First-principles data

r2SCAN+rVV10 gives BaPd2Bi (space group Pmmn) an average volume per atom of 26.3 Å3/atom.

As measured, NbCr2 (Fd-3m) has a volume of 14.13 Å³/atom (diffraction). DFT-r2SCAN predicts that NbCr2 (space group P63/mmc) has an average volume per atom of 13.8 Å3/atom.

r2SCAN+rVV10 gives Hg2NbCl5 (space group I4mm) an average volume per atom of 28.3 Å3/atom.

DFT-r2SCAN gives Ce2RhIr (space group P21/m) an average volume per atom of 21.7 Å3/atom.

When Re3Se4Br (P21/c) is measured, the volume is 24.55 Å³/atom (diffraction). DFT-r2SCAN gives Re3Se4Br (space group P21/c) an average volume per atom of 26.3 Å3/atom.

DFT-r2SCAN predicts that CaCuSeF (space group P4/nmm) has an average volume per atom of 16.3 Å3/atom.

DFT-r2SCAN predicts that La6CoIn (space group C2/m) has an average volume per atom of 33.0 Å3/atom.

r2SCAN+rVV10 predicts that RbKZn2As2 (space group P-3m1) has an average volume per atom of 26.7 Å3/atom.

DFT-r2SCAN predicts that Hf7N8 (space group P-1) has an average volume per atom of 12.2 Å3/atom.

r2SCAN+rVV10 predicts that Rb2B2P2S9 (space group Pmn21) has an average volume per atom of 23.7 Å3/atom.

DFT-r2SCAN predicts that Mg2CdO2(SO4) (space group P-1) has an average volume per atom of 11.9 Å3/atom.

DFT-r2SCAN predicts that LaTi2Ir2 (space group I4/mmm) has an average volume per atom of 20.0 Å3/atom.

r2SCAN+rVV10 gives C14H9Cl2N (space group P-1) an average volume per atom of 10.6 Å3/atom.

r2SCAN+rVV10 predicts that C13H18BrNO2 (space group P-1) has an average volume per atom of 9.0 Å3/atom.

r2SCAN+rVV10 predicts that RbYbFeSe3 (space group Cmcm) has an average volume per atom of 27.7 Å3/atom.

DFT-r2SCAN gives Sr2IrZn3 (space group Fmmm) an average volume per atom of 24.0 Å3/atom.